DFT results

Compound  Symmetry  Case  expt.  Functional  Remark  Calculated band gap [eV]
C28H14Cl2N4  P-1  ε_biax = +2.25% in the (001) plane, all other strains zero  -  CAM-B3LYP  doubtful: the k-mesh, or the interpolation on it, may be too coarse  1.72
BaSrCa2Sb2O  I4mm  -  -  PBEsol+D3(BJ)  -  0.61
Ta7Ni  Im-3m  +2.25% (110) biaxial strain  -  r2SCAN  -  0.00
Mn3Fe6Co2Ni4  P-1  -  -  r2SCAN  -  0.00
KMn2H7  Cmmm  -  -  PBEsol  -  0.00
CoPt7  I4/mmm  +0.8% (001) biaxial strain  -  PBEsol+DMFT  -  0.00
1T-niobium disulfide  -  under 2 GPa  NbS2 (P63/mmc) at ambient pressure: band gap 0 eV (a metal, no gap)  HSE06+D3(BJ)  -  0.00
Sn4HgSeTe4  I4mm  +3% shear strain between [110] and [001]  -  r²SCAN+rVV10  -  0.00
In2GaSe2S  P3m1  under 1 GPa  -  LDA  doubtful: the cell may not be fully relaxed  0.47
ordered LiMg0.5Cd0.5N  R3m  constrained to the Li2MgZnN2 lattice  -  HSE06  -  2.06
Ti3AlN2  P63/mmc  -  -  HSE06  -  0.00
MnCu4In  F-43m  spins parallel  -  r2SCAN  -  0.00